First-principles data

crystal, space group, case, theory, remark, result, experimental value
Cd2ZnTe3, Imm2, -, DFT (PBEsol), without LO-TO splitting, maximum zone-center phonon frequency (no LO-TO splitting) 176 cm⁻¹, -
Mo2S3Se, -, atomically thin sheet, r²SCAN+rVV10, -, calculated minimum vertical band gap 1.706 eV, -
LaBiFe2O6 (lanthanum bismuth iron oxide), "R32, No. 155", ferromagnetic order, DFT (PBE), -, calculated energy band gap 0.00 eV, "LaBiFe2O6 (orthorhombic perovskite, Pnma): band gap = 2.17 eV (ceramic, UV-Vis-NIR diffuse reflectance)"
Ge3Si3N8, "Pm, No. 6", -, HSE03, -, calculated energy band gap 4.46 eV, -
SrNi2As2 (strontium nickel arsenide), "P4/nmm, No. 129", with the lattice vectors of SrPt2As2, DFT (PBEsol), -, DOS within ~0.2 eV of EF 0.737 states/eV per atom, -
Ta2PSbS2, "Cm, No. 8", under +0.75% shear between [010] and [100], DFT (PBE), -, average nearest-neighbor distance 2.516 Å; shortest Sb nearest-neighbour distance 2.593 Å; longest Sb–neighbour distance in the first coordination sphere 3.320 Å, -
zinc-blende GaN, F-43m, +3% biaxial strain in the (001) plane, PET-MAD-S 1.6 (machine-learned potential), -, elastic strain energy 15.89 meV per atom; mean in-plane stress (negative in compression) 7.184 GPa, -
Ba2PbHfO6, P4/mmm, -, DFT (r2SCAN), -, formation enthalpy -2.78 eV per atom, -
BaSrZrTiO6, "P4/nmm, No. 129", -, HSEsol, -, calculated energy band gap 3.80 eV, -
CaPbTi2O5Se, "Amm2, No. 38", -, SevenNet-l3i5 (machine-learned potential), -, V/N 16.1 Å³/atom, -
GaIn6P7 (gallium indium phosphide), "R3m, No. 160", "-2.4% (0001) biaxial strain, out-of-plane dimension fixed", DFT (PBEsol), -, electron effective mass m* 0.08 m₀, -
Ag-Cu compound AgCu, "P3m1, No. 156", -1.5% (11-20) biaxial strain, PET-OMAD-S (machine-learned potential), -, V/N 14.0 Å³/atom, -
Na6CdBr8 (sodium cadmium bromide), "Fm-3m, No. 225", -, r²SCAN+D3(BJ), doubtful, hole effective mass (harmonic mean over directions) 1.702 m₀, -
Ga3P2As, Imm2, -, DFT (PBEsol), -, calculated minimum vertical band gap 1.288 eV, -
Ta-Nb-Co compound TaNbCo6, "P4/mmm, No. 123", +0.8% (001) biaxial strain, MACE-MPA-0 (machine-learned potential), -, elastic strain energy 1.559 meV per atom; mean in-plane stress (negative in compression) 2.519 GPa, -
Cu2SSe, "P3m1, No. 156", -, DFT (PBEsol), -, V/N 17.6 Å³/atom, -